First-principles data

r2SCAN predicts that InAgSeTe in R3m (+2.4% (0001) biaxial strain, out-of-plane dimension fixed) (remark: doubtful) has a Fermi-surface average of vF of 3.174 10⁵ m/s.
PBEsol+SOC gives the Fe-Co-In compound FeCoIn in I4mm a density of states within about 0.2 eV of the Fermi energy of 0.773 states/eV per atom, a largest on-site spin moment of 2.484 Bohr magnetons and a maximum on-site orbital magnetic moment (absolute value) of 0.068 Bohr magnetons.
r2SCAN predicts that C14H14I6Sn in Cc (pressurized to 3 GPa) (remark: doubtful) has a hole effective mass (harmonic mean over directions) of 0.970 m₀.
v2-sregTM predicts that the magnesium platinum palladium antimonide MgPt4PdSb in P4/mmm (+1.5% (001) biaxial strain, out-of-plane dimension fixed) has a density of states within about 0.2 eV of the Fermi energy of 0.388 states/eV per atom.
PBEsol predicts that the Cu-Ni compound Cu2Ni in Cmcm has an E_f of 0.01 eV/atom.
HSE06 gives the magnesium yttrium selenide MgY2Se4 in I-4 a cell volume per atom of 33.6 A^3/atom.
HSE06 predicts that the lithium niobium sulfide LiNbS3 in Amm2 has a calculated band gap of 0.84 eV.
HSE06+D3(BJ) gives ZnS2C2Se6F6 in R-3 (pressurized to 4 GPa) (remark: doubtful) a calculated Eg (direct) of 0.867 eV.
EAM (force field) gives the Co-Cu compound Co3Cu in Pmmn a cell volume per atom of 11.3 A^3/atom.
r²SCAN+D3(BJ) gives C3H20Cl2N2O5Pt in P-1 (pressurized to 1 GPa) (remark: without LO-TO splitting) a maximum zone-center phonon frequency (no LO-TO splitting) of 3779 cm-1.
HSE06 gives β-tellurium(VI) oxide (-0.8% [0001] uniaxial strain) an average lateral strain of 0.361 %.
BEEF-vdW predicts that TaS2 in R-3m (-3% uniaxial strain along [11-20]) has a cell volume per atom of 20.9 A^3/atom. Experiment gives unstrained TaS2 (Fmm2) a volume of 35.06 Å³/atom (diffraction).